Simulation summary

| Crystal | Space group | Functional | Cell volume per atom [Å^3/atom] | lab value |
|---|---|---|---|---|
| Ni2Ge | P63/mmc, #194 | r2SCAN meta-GGA | 12 | - |
| AuNiB | Pmmn, #59 | r2SCAN meta-GGA | 11 | - |
| CoFeAs2 | Cm, #8 | r2SCAN meta-GGA | 17 | - |
| Fe4Ti3O12 | C2/m | r²SCAN+U | 11 | - |
| Ba2Ge2Bi | C2/m, #12 | r2SCAN meta-GGA | 35 | - |
| Sb | R-3m | r²SCAN+D4 | 32 | Sb (Pm-3m): volume = 31.55 Å³/atom (diffraction) |
| Mo4B | P-4m2, #115 | r2SCAN meta-GGA | 14 | - |
| V6C5 | P3112, #151 | r2SCAN meta-GGA | 10 | volume = 9.79 Å³/atom (diffraction) |